Compound	Symmetry	System	Theory	Remark	Result	experimental value
ZrTe2	P-3m1, #164	Bi dopant on a Te site (Bi_Te), doped at 1 in 18, biaxially strained by -0.75% in the (0001) plane	PBE+D3(BJ)	-	electronic density of states near the Fermi level (within about 0.4 eV) 0.401 states/eV per atom	-
W2MoSi6	Fmmm	(010) surface, 3.9 Å film	DFT (PBE)	-	average distance from each atom to its closest neighbor 2.516 angstrom; film thickness measured between the outermost atomic centers 2.484 angstrom; minimum atomic pair distance r_min 2.467 angstrom	-
Y2BiO2(101) surface	I4/mmm, #139	11.1 Å slab	DFT (PBE)	doubtful	electronic density of states near the Fermi level (within about 0.2 eV) 0.095 states/eV per atom	-
InAlGaN3	Cc, #9	-	r2SCAN+D3(BJ)	-	mean atomic volume 12.1 A^3/atom	-
SnSi2CGe2(100) surface	Imm2, #44	7.2 Å slab	DFT-LDA	-	electronic density of states near the Fermi level (within about 0.2 eV) 0.242 states/eV per atom	-
Hf2TiS3Se3	P3m1, #156	Bi dopant on a S site (Bi_S) (site 3 of 3), substituted fraction x = 1/12	PBE+D3(BJ)	-	length of lattice vector a 3.611 angstrom; lattice constant c 17.63 angstrom; average distance from the impurity site to the 3 nearest atoms 2.880 angstrom; volumetric strain based on volume per atom 1.521 %	-
demicheleite-(I) (BiSI)	-	-	r2SCAN+D3(BJ)	-	mean atomic volume 31.1 A^3/atom	volume 29.62 Å³/atom (diffraction)
SnSi5Ge6	Pmm2, #25	neutral Si vacancy defect (v_Si) (site 3 of 3), 24-atom simulation cell	DFT (PBEsol)	doubtful	cell spin magnetic moment 0.213 μ_B; maximum spin magnetic moment on a single atom 0.013 μ_B	-
MgCdPbO4	Imma, #74	-	DFT-LDA	-	avg. distance from Mg to its 6 NNs 2.103 angstrom	-
Li5In4(0001) surface	P-3m1, #164	8.8 Å slab	DFT-LDA	-	electronic density of states near the Fermi level (within about 0.2 eV) 0.280 states/eV per atom	-
rocksalt ZnO	Fm-3m, #225	-	rigid-ion Morse (force field)	-	K0 191 GPa	bulk modulus 202.5 GPa (powder, 300 K, high-pressure X-ray diffraction)
gamma-TeO2	P212121	(010) surface, 10.2 Å film	WC	-	ionisation energy 5.83 eV	-